Calculations on alpha-MgCl2 in R-3m with r²SCAN+rVV10 yield a volume per atom of 22 A^3/atom. In experiments on it, the volume is 21.88 Å³/atom (diffraction).
Calculations on hexagonal TiB<sub>2</sub> with DFT-PBE yield a volume per atom of 9 A^3/atom. Experimentally, it has a volume of 8.59 Å³/atom (diffraction).
With PET-OMat-S+D3(BJ) (machine-learned potential), we obtain for chalcopyrite CdSiAs<sub>2</sub> in #122 (+4.5% biaxial strain in the (001) plane) a volume per atom of 24 A^3/atom.
With DFT (r2SCAN), we obtain for HfZr2GeO8 in Amm2 a volume per atom of 11 A^3/atom.
Calculations on Hf2TiSe6 in Immm with SevenNet-0 (machine-learned potential) (remark: doubtful: it relaxed to a cell whose proportions differ from the given one's by over 8%) yield a volume per atom of 23 A^3/atom.
With MACE-MPA-0 (machine-learned potential), we obtain for Mn3Fe3GaSi in R3m a volume per atom of 12 A^3/atom.
Calculations on trigonal LaYO<sub>3</sub> in #156 with SevenNet-l3i5 (machine-learned potential) yield a volume per atom of 15 A^3/atom.
With MACE-MPA-0 (machine-learned potential), we obtain for Li3Mg in Fm-3m a volume per atom of 20 A^3/atom.